Calculated properties

* Ti2Ni in I4/mmm, (110) surface, 12.6 Å film: r2SCAN density of states within about 0.2 eV of the Fermi energy 0.905 states/eV per atom
* hexagonal Hf10In3Sb3 in P-62m, #189, Ga_In, 1 in 6: HSE06 density of states within about 0.4 eV of the Fermi energy 0.450 states/eV per atom
* tetragonal CrPd8 in I4/mmm, #139, (110) surface, 11.6 Å film: HSE03 (remark: not the ground state) net magnetization 0.24 μB per atom
* tetragonal Y5ScAl4 in P4/mmm, #123: PBEsol elastic stiffness constant C33 74.66 GPa, elastic stiffness constant C44 66.34 GPa, Hill-averaged Poisson ratio 0.256, longitudinal wave velocity of the polycrystalline aggregate 5.118 km s⁻¹, aggregate shear-wave velocity VS 2.929 km s⁻¹, θD from elastic constants 337.4 K
* tetragonal CaGa3Al in I4mm, #107, (100) surface, 8.6 Å film: r2SCAN+SOC (remark: doubtful: it includes the strain energy of another functional's geometry) specific surface energy 0.76 J/m^2
* tetragonal FePt2Ni in I-4m2, #119, (100) surface, 7.4 Å film: r2SCAN mean nearest-neighbor separation 2.535 Å, film thickness (nucleus to nucleus) 5.629 Å, shortest interatomic distance d_min 2.492 Å
* tetragonal YNi2Zn4 in I4/mmm, #139, (100) surface, 9.5 Å film: HISS electron work function 4.00 eV
* monoclinic TlGe3SbTe5 in Cm, #8, I_Te (site 3 of 5), 1 in 15: HSE06 computed largest energy gap near the Fermi level 0.275 eV, computed HOMO-LUMO gap 0.000 eV
* trigonal MgLaNi2Ga2 in P-3m1, #164, (11-20) surface, 6.3 Å film: r2SCAN computed bandgap energy 0.00 eV
* monoclinic Ta4SbS7 in C2/m, #12, close pair: r2SCAN+D3(BJ) density of states within about 0.4 eV of the Fermi energy 0.483 states/eV per atom, binding energy Eb of the defect pair (negative for attraction) -0.576 eV
* monoclinic Pd8Zn2Sb in C2/m, #12: r2SCAN formation energy -0.40 eV per atom
* orthorhombic MgZr3Pt2PdIn2 in Amm2, #38, (010) surface, 13.1 Å film: SevenNet-0 (machine-learned potential) specific surface energy 1.24 J/m^2
* HMnCl3, two-dimensional crystal: r2SCAN+rVV10 computed largest energy gap near the Fermi level 2.876 eV, computed HOMO-LUMO gap 2.876 eV
* trigonal BaMgIn2Ga2 in P-3m1, #164: HSE06 density of states within about 0.4 eV of the Fermi energy 0.413 states/eV per atom
* tetragonal Ru2ZnAl3 in P4/mmm, #123, Mg_Zn, 1 in 4: r2SCAN unit-cell parameter a 3.105 Å, lattice parameter c 8.632 Å, doped-site bond distance d_avg, averaged over the 10 nearest neighbours 2.749 Å, relative change in mean atomic volume 1.433 %
* monoclinic Ti3TaAl4 in C2/m, #12, Ga_Al (site 1 of 2), 1 in 16: optB88-vdW density of states within about 0.4 eV of the Fermi energy 0.739 states/eV per atom
* hexagonal Y3Au2Ag3 in P-62m, #189, (10-10) surface, 6.4 Å film: PBEsol specific surface energy 1.44 J/m^2
* fcc Ir in Fm-3m: HSE03 computed bandgap energy 0.00 eV [observed: band gap 0 eV (a metal, no gap)]
* tetragonal Nb8In in I4/mmm, #139, (110) surface, 20.8 Å film: HSE06 electron work function 4.54 eV
* tetragonal Ta2Ru3 in I4/mmm, #139, (110) surface, 8.9 Å film: rMS-RPBEl density of states within about 0.2 eV of the Fermi energy 0.912 states/eV per atom
* monoclinic BaP2O4H4 in P2/c, #13, Vac_Ba (q = 0), 44-atom cell: DD-RSH-CAM computed largest energy gap near the Fermi level 7.072 eV, computed HOMO-LUMO gap 0.878 eV
* tetragonal Mo4Al3 in I4/mmm, #139: HSE06 density of states within about 0.4 eV of the Fermi energy 0.371 states/eV per atom
* hexagonal VW2CN2 in P-6m2, #187, Zr_W, 1 in 8: AM05 density of states within about 0.4 eV of the Fermi energy 0.221 states/eV per atom
* monoclinic Ca3Au2Zn9 in C2/m, #12, Au_i (q = 0), 28-atom cell: r2SCAN density of states within about 0.4 eV of the Fermi energy 0.333 states/eV per atom